First-principles data

InAl2N3 [Cmc21] by r²SCAN => volume 11.9 A^3/atom
FePt3 [P4/mmm] by MEAM (force field) => volume 14.2 A^3/atom [experimental value: FePt3 (Pm-3m): volume 14.42 Å³/atom (diffraction)]
ordered Sc0.25In0.25Al0.5N [Pm], +2.4% uniaxial strain along [010] by GGA-PBE => energy difference ΔE with respect to the unstrained lattice 4.595 meV/atom, longitudinal stress in uniaxial tension (+) or compression (−) 4.782 GPa
ordered NaCl0.5Br0.5 [R-3m], +2% biaxial strain in the (10-10) plane by GW (G0W0@PBE) => calculated minimum direct energy gap 6.694 eV
Si3Ge2C3 [Cmm2], -0.75% biaxial strain in the (001) plane by GGA-PBE => calculated electronic band gap 0.00 eV
Ti5Al2C3 [R-3m] by GGA-PBEsol => cell length a 3.045 angstrom, unit-cell parameter c 48.21 angstrom, D_calc 4.237 g/cc, mean nearest-neighbour distance 2.242 angstrom, minimum distance from C to its nearest neighbors 2.057 angstrom, maximum distance from C to its first-shell neighbors 2.175 angstrom [experimental value: a = 3.064, c = 48.23 Å (powder, X-ray diffraction)]
SrAl4O7 [C2/c], -2.4% uniaxial strain along [100] by HSE06@PBE => calculated minimum direct energy gap 5.607 eV [experimental value: SrAl4O7 (C2/c): optical gap 5.11 eV (powder, doped with 15% Dy3+, combustion synthesis, UV absorption)]
Sn3ZnO4, free-standing 2D crystal, +4.5% biaxial strain in its plane by HSE06@PBE => calculated minimum direct energy gap 3.509 eV
spinel tricobalt tetrasulfide, -0.75% uniaxial strain along [001] by MACE-MPA-0 (machine-learned potential) => energy difference ΔE with respect to the unstrained lattice 0.399 meV/atom, longitudinal stress in uniaxial tension (+) or compression (−) -1.193 GPa
alpha-quartz SiO2 [P3221], +2% uniaxial strain along [11-20] by GGA-PBEsol (remark: doubtful) => hole effective mass (harmonic mean over directions) 3.617 mₑ
Te [Cmmm] by HSE => calculated electronic band gap 0.00 eV [experimental value: Te (P3121): band gap 0.34 eV (298 K)]
CoFe [Pm-3m], at 6 GPa by revPBE => N(E) within ~0.2 eV of EF 0.681 states/eV per atom, spin polarization ratio near the Fermi energy -59.29 %, highest spin moment of any atom 2.841 μ_B [experimental value: CoFe (Pm-3m) at ambient pressure: ordered moment 2.9 μB (for Fe)]
AlInGa4P4As2 [Cm], +2% biaxial strain in the (100) plane by r²SCAN => calculated electronic band gap 1.34 eV
MgSnO2 [P4/nmm] by r²SCAN => calculated minimum direct energy gap 2.275 eV
Ni2Cu [P-3m1] by MACE-MPA-0 (machine-learned potential) => volume 11.2 A^3/atom
Al4As3Sb [Cm] by SevenNet-l3i5+D3(BJ) (machine-learned potential) => frequency of the lowest Γ-point optical mode (negative values denote imaginary frequencies) 62.82 cm⁻¹
sulvanite copper niobium sulfide, +2% uniaxial strain along [001] by LDA => electron band mass 1.17 mₑ
Co2Zn3O5 [P-1] by PBE+U => highest spin moment of any atom 2.690 μ_B
Co3PtSi4 [R3], +3.38% shear strain between [11-20] and [0001] by GFN1-xTB (tight binding) => energy difference ΔE with respect to the unstrained lattice 2.681 meV/atom, shearing stress 1.975 GPa
ordered ZnS0.6Te0.4 [R3m], -3% uniaxial strain along [11-20], other dimensions held by LDA => calculated electronic band gap 0.00 eV
ZrVN [Pmn21] by GGA-PBE => N(E) within ~0.2 eV of EF 0.625 states/eV per atom
GeYGa3Te7 [P3m1] by rVV10 => volume 29.9 A^3/atom
RhO2 [P42/mnm], +2.25% uniaxial strain along [110] by PET-OMat-S (machine-learned potential) => energy difference ΔE with respect to the unstrained lattice 5.623 meV/atom, longitudinal stress in uniaxial tension (+) or compression (−) 7.416 GPa
PtAl3 [P4/mmm], on the lattice of CuAl3 by GGA-PBE => N(E) within ~0.2 eV of EF 0.313 states/eV per atom